With PBE, we obtain for Nb2CN (No. 44) an E_form of -0.7 eV per atom.

Calculations on lead(II) titanate (No. 140) with PBEsol yield an atomic volume of 12 Å^3/atom. As measured, PbTiO3 (P4mm) has a volume of 12.66 Å³/atom (90 K, diffraction).

Calculations on an ultrathin sheet of ordered Bi2Se0.5S2.5 (No. 6) (3 layers) with r²SCAN+D4 yield a calculated lowest direct bandgap of 0.814 eV.

With PBE, we obtain for Al5P4As (R3m) a cell parameter a of 3.924 Å, a length of lattice vector c of 48.07 Å, a density of 2.593 g/cm3, an average nearest-neighbor distance ⟨dNN⟩ of 2.391 Å and a closest atom–atom distance of 2.383 Å.

With PBEsol, we obtain for the (010) surface of CSi7 (No. 8) (5.4 Å film) a calculated Eg of 0.0 eV.

Calculations on the (100) surface of MnSnGe (No. 129) (4.3 Å film) with PBE (remark: not the ground state) yield an average nearest-neighbor distance ⟨dNN⟩ of 2.653 Å, a geometric slab thickness excluding atomic radii of 2.403 Å and a closest atom–atom distance of 2.573 Å.

Calculations on a neutral vacant C site (next to 4 Hf and 2 Ti) in ordered Hf1.5Ti1.5CN2 (No. 8) (36-atom cell) with r2SCAN yield a N(E) within ~0.4 eV of EF of 0.326 states/eV per atom.

Calculations on an In atom occupying a Ti lattice site (site 1 of 2) in ordered Hf0.25Zr0.25Ti0.5O2 (No. 25) (1 in 4) with r2SCAN yield a total magnetic moment per cell of 0.999 μ_B and a largest atomic spin magnetic moment of 0.618 μ_B.

With PBE, we obtain for the (100) surface of La2NiS4 (I4/mmm) (9.4 Å film) a surface energy γ of 0.4 J m-2.

With SCAN, we obtain for the (010) surface of GaAl2PAs2 (No. 44) (12.0 Å film) a calculated lowest direct bandgap of 1.960 eV.

With PBE, we obtain for the (110) surface of CsRbSnBr6 (F-43m) (11.8 Å film) an ionization potential of 6.6 eV.

Calculations on the (11-20) surface of ordered CdS0.5Se0.5 (No. 160) (8.4 Å film) with AM05 yield an ionization potential of 5.9 eV.

With HSE06, we obtain for the (10-10) surface of B6N3As2P (P31m) (13.4 Å film) an ionization potential of 4.5 eV.

Calculations on BiSb3SeTe5 (No. 8) with MACE-MPA-0+D3(BJ) (machine-learned potential) yield a K0 of 33 GPa.

With PBEsol, we obtain for the (001) surface of wolframite-type indium orthoniobate (10.3 Å film) an electron affinity χ of 4.2 eV.

With LDA, we obtain for a Te atom occupying an As lattice site (next to 3 Al and 1 Ga) in ordered Ga0.5Al0.5P0.25As0.75 (No. 156) (16.7% Te) (remark: doubtful) a total magnetic moment per cell of 0.000 μ_B and a largest atomic spin magnetic moment of 0.000 μ_B.

With r²SCAN+D3(BJ), we obtain for the (100) surface of Ga3PSb2 (No. 119) (4.2 Å film) an ionization potential of 5.0 eV.

Calculations on neutral Ru on the Al site in LaRu2Al2B (No. 123) (24-atom cell) with r2SCAN yield a N(E) within ~0.4 eV of EF of 0.502 states/eV per atom.

Calculations on ordered Zn0.75Cd0.25Cl2 (No. 166) with LDA yield a lowest ω_opt(Γ) (< 0 if imaginary) of 53.92 1/cm.

Calculations on a neutral Hf vacancy in HfZrO4 (I41/a) (24-atom cell, from the pure elements) with PET-OMat-S (machine-learned potential) yield a ΔEf of 16.3 eV.

Calculations on the (001) surface of magnesium metasilicate (No. 12) (11.1 Å film) with PBE yield an average nearest-neighbor distance ⟨dNN⟩ of 1.704 Å, a geometric slab thickness excluding atomic radii of 10.01 Å and a closest atom–atom distance of 1.596 Å.

Calculations on neutral H in an interstitial position in GeSi3C3Sn (No. 160) (32-atom cell) with PBEsol yield a largest displacement magnitude among host-lattice atoms of 0.295 Å.

Calculations on BCT-zinc monoxide with PBE (remark: doubtful: it includes the strain energy of another functional's geometry) yield an E_form of -1.4 eV per atom. In the lab, ZnO (wurtzite, P63mc) shows a formation enthalpy of -350.5 kJ/mol (298.15 K).

With r²SCAN+rVV10, we obtain for Bi3SbTe6 (No. 6) a calculated Eg of 0.6 eV.

Calculations on the (11-20) surface of ordered Ga0.5Al0.5P (No. 160) (11.7 Å film) with PBE yield an ionization potential of 5.5 eV.

Calculations on the (100) surface of TiGeSi (No. 15) (10.6 Å film) with SevenNet-0 (machine-learned potential) yield a surface energy γ of 1.0 J m-2.

Calculations on the (010) surface of indium monoiodide (No. 63) (12.5 Å film) with PBEsol yield an ionization potential of 4.6 eV.

With PET-MAD-S 1.6 (machine-learned potential), we obtain for neutral H in an interstitial position in ditantalum silicide (No. 140) (24-atom cell, Ta-rich) a ΔEf of 0.2 eV.

With PBE+D3(BJ), we obtain for a neutral vacant S site (site 4 of 4) in NbMo3S8 (No. 187) (36-atom cell) an average nearest-neighbor outward relaxation at the defect site of 0.056 Å and a largest displacement magnitude among host-lattice atoms of 0.060 Å.

With r2SCAN, we obtain for beta-MgCl2 (P-3m1) a calculated Eg of 6.5 eV. Measurements on MgCl2 (R-3m) find a band gap of 9.2 eV.

With r2SCAN, we obtain for Cu substituting for Zn in YPtZn (I4mm) (20% Cu) a N(E) within ~0.4 eV of EF of 0.354 states/eV per atom.

Calculations on the (110) surface of WGeSi (I4mm) (9.2 Å film) with rev-vdW-DF2 yield a N(E) within ~0.2 eV of EF of 0.601 states/eV per atom.